DFT results

Calculations on ThSi (space group Cmcm, No. 63) with r²SCAN yield a bulk modulus of 100 GPa.
Calculations on NiAl2O4 (space group P4122, No. 91) with GGA-PBEsol yield a bulk modulus of 220 GPa.
Calculations on CuFe2O2F4 (space group P42/mnm, No. 136) with r2SCAN+U yield a bulk modulus of 152 GPa.
Calculations on KYP2O7 (space group P21/c) with r2SCAN+rVV10 yield a bulk modulus of 36 GPa.
As measured, V2O5 (Pmmn) has a bulk modulus of 50 GPa. Calculations on V2O5 (space group P21/m, No. 11) (spin-unpolarized) with r2SCAN+U+rVV10 yield a bulk modulus of 58 GPa.
Calculations on IrO(OH) (space group Pmn21, No. 31) with r2SCAN+rVV10 yield a bulk modulus of 244 GPa.
With r²SCAN, we obtain for MnCo4Ru2B5 (space group P-3m1) a bulk modulus of 215 GPa.
Calculations on CaMg2Be6Al3N9 (space group P63, No. 173) with r²SCAN yield a bulk modulus of 186 GPa.
Calculations on V6MnSn (space group Pm-3, No. 200) with r²SCAN yield a bulk modulus of 155 GPa.
Calculations on Li12MnO7 (space group Pnma, No. 62) with r2SCAN+U yield a bulk modulus of 88 GPa.
With r²SCAN, we obtain for Co2NiZnGa2 (space group P-3m1) a bulk modulus of 167 GPa.
With r²SCAN, we obtain for YMgRu3Zn (space group R3m, No. 160) a bulk modulus of 141 GPa.
With GGA-PBEsol, we obtain for PdVSe4 (space group P-3m1, No. 164) a bulk modulus of 51 GPa.
In the lab, AlBO3 (R-3c) shows a bulk modulus of 207.2 GPa (synchrotron powder XRD in a diamond anvil cell at room temperature). With r²SCAN, we obtain for AlBO3 (space group P21/c) a bulk modulus of 247 GPa.
With r²SCAN, we obtain for Ti3N (space group P6222) a bulk modulus of 169 GPa.
Calculations on LuMnCoSi2 (space group P4/nmm, No. 129) with r²SCAN yield a bulk modulus of 149 GPa.
Calculations on Zr2IrPtGeSb (space group Pmm2, No. 25) with r²SCAN yield a bulk modulus of 157 GPa.
Calculations on Sc4Co3NiIn2 (space group Amm2) with r²SCAN yield a bulk modulus of 94 GPa.
With r²SCAN, we obtain for K2SnTe5 (space group I4/mcm, No. 140) a bulk modulus of 18 GPa.
Calculations on La4GdO7 (space group R-3m) with r²SCAN yield a bulk modulus of 120 GPa.
Calculations on Ti10Cr2Mn5C2 (space group I4/mmm, No. 139) with r²SCAN yield a bulk modulus of 113 GPa.
With r²SCAN, we obtain for Mn6IrAl (space group Amm2, No. 38) a bulk modulus of 110 GPa.
With r²SCAN, we obtain for NiMoN2 (space group Amm2, No. 38) a bulk modulus of 299 GPa.
With r²SCAN, we obtain for Fe2Be13B (space group R-3m) a bulk modulus of 149 GPa.